formula & space group & system & functional & remark & result & lab value \\
\hline
In3Se4 & C2/m & - & PBEsol & - & average volume per atom 25.7 Å3/atom & - \\
Ag1 Bi1 Sb2 Te4 & I4/mmm & - & OFR2 & - & DOS within ~0.4 eV of E$_{F}$ 0.490 states/eV per atom & - \\
Be1 Cd2 O3 & Cmc2$_{1}$ & Hg dopant on a Cd site, substituted fraction x = 1/16 & PET-OMAD-S+D3(BJ) (machine-learned potential) & - & ΔE$_{sub}$ 1.53 eV & - \\
M-YTaO4 & C2/c & - & DD-r2SCANH & - & computed largest E$_{g}$ near the Fermi energy 6.657 eV; computed HOMO-LUMO energy gap ΔE$_{HL}$ 6.657 eV & optical gap = 5.0 eV (single crystal, absorption edge from Tauc plots of polarized transmittance) \\
C1 Ga1 Mn1 Ti1 & P$\bar{6}$m2 & B dopant on a C site, substituted fraction x = 1/8 & r²SCAN & - & lattice parameter a 2.996 angstrom; unit cell dimension c 12.78 angstrom; ⟨d$_{NN}$⟩ (dopant site, 6-fold coordination) 2.095 angstrom; volume change per atom 0.655 % & - \\
Al1 B4 Ga3 N8 & P3m1 & Si dopant on a B site (site 2 of 4), 25% Si-doped & r²SCAN & doubtful: the run may have ended in a false, metastable or unconverged electronic or spin state & mean dopant–nearest-neighbour distance 1.720 angstrom & - \\
Sr3SSe2 & Immm & (010) surface, 12.3 Å film & WC & - & computed band gap E$_{g}$ 2.40 eV & - \\
Ni3 Sb2 Sn2 & Cm & (010) slab, 8.1-Å-thick slab & MACE-MPA-0 (machine-learned potential) & - & surface energy σ 0.82 J/m² & - \\
LaLu3Cr4C2Si4 & Amm2 & - & PET-OMat-S (machine-learned potential) & - & aggregate shear-wave velocity V$_{S}$ 3.119 km/s; Θ$_{D}$ (elastic) 405.6 K & - \\
BSiGeP & P-4 & - & TASK & - & computed band gap E$_{g}$ 0.71 eV & - \\
Au7 Pt1 & Fm$\bar{3}$m & neutral Au-on-Pt antisite defect, supercell of 32 atoms & HSE06 & - & DOS within ~0.4 eV of E$_{F}$ 0.215 states/eV per atom & - \\
Fe1 Ni1 Pt2 & I$\bar{4}$m2 & (100) slab, 9.3-Å-thick slab & HISS & doubtful: it includes the strain energy of another functional's geometry & surface energy σ 1.77 J/m² & - \\